Q: What does PBEsol, Reuss's bound at 300 K, on the crystal relaxed again in that give for zinc-blende CdS (F-43m)?
A: The incompressibility is 60 GPa.
When CdS (greenockite, P63mc) is measured, the bulk modulus is 60.7 GPa (single crystal, 298 K, adiabatic, constant electric field).

Q: What does r²SCAN+rVV10 give for fluorite CdF2 (Fm-3m)?
A: The E<sub>form</sub> is -2.5 eV/atom.
Experiment gives it a formation enthalpy of -700.4 kJ/mol (C1 (fluorite), 298.15 K).

Q: What does HSE06+D3 give for Gd1 Ni1 (Cmcm, No. 63)?
A: The unit-cell parameter a is 3.601 Å, the lattice parameter b is 9.908 Å and the c is 4.291 Å.
Experiment gives Gd1 Ni1 (Cmcm) a = 3.764, b = 10.329, c = 4.242 Å (diffraction, on the paper's own axes).

Task: estimate the r²SCAN0 result for chalcopyrite LiGaTe2 (I-42d).
Answer: unit-cell parameter a 6.354 Å and c 11.743 Å
In the lab, it shows a = 6.338, c = 11.701 Å (chalcopyrite, 300 K, powder XRD).

Task: estimate the HSE06+D3 result for Ba3 O15 Sr2 Ti5 (C2/m, No. 12).
Answer: unit-cell parameter a 16.581 Å, lattice parameter b 5.532 Å, c 6.775 Å and interaxial angle β 105.80 deg

Q: What does MS2 give for chromium germanium carbide MAX phase?
A: The total magnetic moment per atom is 0.5 Bohr magnetons per atom.

Q: What does G0W0@r²SCAN give for holmium nitride (Fm-3m, No. 225) (r2SCAN-optimized structure) (remark: 4f levels left out)?
A: The theoretical minimum direct energy gap is 1.35 eV.
When HoN (Fm-3m) is measured, the smallest direct gap is 1.48 eV (film, optical spectroscopy).

Task: estimate the HSE result for YAl2 (Fd-3m).
Answer: E<sub>form</sub> -0.6 eV/atom
Experimentally, it has a formation enthalpy of -160 kJ/mol (give or take 0.026, at 298 K, by high-temperature Calvet calorimetry).

Q: What does PET-OMATPES (a learned potential that was trained on r²SCAN), at its own relaxed structure and not DFT's give for molybdenum pentafluoride (C2/m, No. 12)?
A: The E<sub>form</sub> is -2.7 eV/atom.
As measured, it has a formation enthalpy of -1387 kJ/mol (alkaline hydrolysis calorimetry).

Task: estimate the r²SCAN+rVV10 result for PdTe2 (P-3m1).
Answer: atomic volume 24 A^3/atom
When PdTe2 (P-3m1) is measured, the volume is 23.90 Å³/atom (113 K, diffraction).

Task: estimate the r²SCAN+rVV10 result for portlandite calcium hydroxide.
Answer: maximum phonon frequency at Γ with the non-analytical term correction 3774 cm-1

Q: What does r²SCANh give for schreibersite (triiron phosphide)?
A: The unit-cell parameter a is 9.178 Å and the c is 4.459 Å.
Experiment gives it a = 9.1, c = 4.45 Å (tetragonal).